First-principles data

crystal & symmetry & case & functional & remark & result & experiment \\
\hline
Ca2Pt & Fm-3m & - & DFT (PBE) & - & net magnetization 0.00 μ_B/atom & - \\
orthorhombic BeCo$_{2}$O$_{4}$ & Pnma, #62 & - & r2SCAN meta-GGA & - & shear modulus 153 GPa; Young's modulus of elasticity 382 GPa & - \\
K2Ca(CN2)2 & P-4 & - & HSE06 hybrid DFT & - & average volume per atom 21.9 Å³ per atom & - \\
orthorhombic ZnBe$_{2}$S$_{3}$ & Imm2, #44 & - & r2SCAN meta-GGA & - & ΔE$_{f}$ -1.12 eV atom⁻¹ & - \\
crystal of GaAs grown at anion share 0.5 and a temperature of 600 °C, with beryllium doping of 10^18.3 per cm³ & - & - & HSE (33% exact exchange) defect energies in mass action & in holes, at the solubility limit & common logarithm of the doping limit per cubic centimetre 19.53 & - \\
orthorhombic Mg$_{4}$Rh$_{3}$PtGa & Amm2, #38 & - & r2SCAN meta-GGA & - & average volume per atom 15.2 Å³ per atom & - \\
rhombohedral EuCuO$_{2}$ & R-3m, #166 & - & r2SCAN meta-GGA & - & density ρ 6.28 g cm⁻³; formation energy ΔE$_{cp}$ relative to the most competing phases -5 meV/atom; atomization energy per atom 5.11 eV atom⁻¹; DOS(E$_{F}$) 0.29 per eV per atom & - \\
tetragonal TiGe$_{3}$O$_{8}$ & P-4m2, #115 & - & r2SCAN+rVV10, averaged at 300 K & - & average hole effective mass 6.70 m_e & - \\
hexagonal Hf$_{2}$PdPt$_{5}$ & P-62m, #189 & - & r2SCAN meta-GGA & - & average volume per atom 16.0 Å³ per atom & - \\
orthorhombic YAlS$_{3}$ & Pnma, #62 & gap: HSE06 & the Bethe-Salpeter equation (on r2SCAN's bands) & - & BSE binding energy of the lowest singlet exciton 0.231 eV; E(first bright exciton) − E(S$_{1}$) 42 meV; energy spacing from the lowest singlet exciton (S$_{1}$) to the first nondark one 42 meV & - \\
tetragonal La$_{3}$Ac$_{2}$Ni$_{6}$Si$_{6}$ & I4/mmm, #139 & - & r2SCAN+rVV10 & - & net magnetization 0.00 μ_B/atom & - \\
InP: the InP(110) surface with 2 O and 1 S added, structure 0086aa & - & - & our DFT code (PBEsol) & - & total energy change from the initial state -3.78 eV & - \\
wurtzite ZnO & P63mc & - & HSE06 hybrid DFT & - & average volume per atom 11.9 Å³ per atom & volume = 11.90 Å³/atom (298 K, diffraction) \\
monoclinic Pb$_{2}$PtBr$_{6}$ & P2$_{1}$/c, #14 & - & HSE06 hybrid DFT & - & theoretical minimum direct band gap 3.02 eV & - \\
ThOs2Si2 & I4/mmm & (001) surface & r2SCAN meta-GGA & - & γ$_{surf}$ 1.70 J/m2 & - \\
orthorhombic Li$_{2}$BaO$_{2}$ & Pnma, #62 & Vac$_{\mathrm{O}}$ & r2SCAN, against HSE06's band edges & - & donor level below the CBM 0.87 eV; depth of the defect's deepest level from the nearer band edge 2.09 eV & - \\
hexagonal CsLaO$_{2}$ & P6$_{3}$/mmc, #194 & - & r2SCAN+rVV10 & - & average volume per atom 20.8 Å³ per atom & - \\
tetragonal LaSb$_{2}$ & I4/mmm, #139 & - & r2SCAN+rVV10 & - & average volume per atom 33.9 Å³ per atom & - \\
Sr3H2(BH4)2F2 & Cc & - & r2SCAN meta-GGA & - & net magnetization 0.00 μ_B/atom & - \\
hexagonal LiAlO$_{2}$ & P6$_{3}$mc, #186 & - & r2SCAN meta-GGA & - & theoretical band gap E$_{g}$ 7.49 eV & - \\
tetragonal PuCoSb$_{2}$ & P4/nmm, #129 & - & r2SCAN meta-GGA & - & ΔE$_{f}$ -0.54 eV atom⁻¹ & - \\
crystal of CuI grown at anion share 1 and a temperature of 250 °C, with zinc doping of 10^15 per cm³ & - & - & VASP (PBEsol with hybrid band edges) & - & log₁₀(p/cm⁻³) 19.19; log10 of the compensating charge concentration in cm⁻³ 16.81 & - \\
AcGaSi & P-6m2 & (11-22) surface & r2SCAN meta-GGA & - & work function φ 3.30 eV & - \\
orthorhombic Rb$_{2}$LiVO$_{4}$ & Cmc2$_{1}$, #36 & - & r2SCAN meta-GGA & - & theoretical band gap E$_{g}$ 4.39 eV & optical gap = 3.8 eV (at an unstated temperature, by diffuse reflectance, on a polycrystalline sample) \\
wurtzite BAs & P63mc & gap: HSE06, wavelength: 589, thickness: 500 & r2SCAN with independent particles and HSE06's gap, where absorption reaches 1 per μm & by direct transitions alone, 1.79 eV above the indirect gap & photon energy at which the absorption coefficient reaches 1 μm⁻¹ 3.57 eV & - \\
α-spodumene (LiAlSi$_{2}$O$_{6}$) & - & - & r2SCAN meta-GGA & - & average volume per atom 9.7 Å³ per atom & volume = 9.71 Å³/atom (293 K, diffraction) \\
hexagonal ScPo & P6$_{3}$/mmc, #194 & (11-20) surface & r2SCAN+rVV10 & - & γ$_{surf}$ 0.77 J/m2 & - \\
GaAs with 1.5×10¹⁴ cm⁻³ Ge at +0.6% strain & - & - & effective-mass theory with HSE06 parameters and dopant level & - & E$_{b}$ 25.9 meV; √⟨r²⟩ 3.67 nm & - \\
zinc metaborate & I-4 & silicon replacing boron & the study of a defect (r2SCAN, against HSE06's band edges, with one trapped carrier's self-interaction removed) & - & defect formation energy for a midgap Fermi level, minimized over the allowed atomic chemical potentials 0.58 eV & - \\
B-type CoSi$_{2}$ contact to 3 × 10²⁰ cm⁻³ doped Si with 1/3 monolayer of B in atomic plane 0 & - & - & our DFT code (PBE) & - & work per unit area to separate the interface into two free surfaces 2.88 J/m2; depth at which the Fermi level lies in the slab's own bands 0.00 eV; log10 of the p-type specific contact resistivity -9.07 Ω cm² & - \\
monoclinic Pd$_{9}$P & Cm, #8 & (1 3 -1) surface & r2SCAN meta-GGA & - & γ$_{surf}$ 1.45 J/m2 & - \\
tetragonal Ba$_{2}$Bi & I4/mmm, #139 & (0 0 1) surface & r2SCAN+rVV10 & - & work function φ 1.75 eV & - \\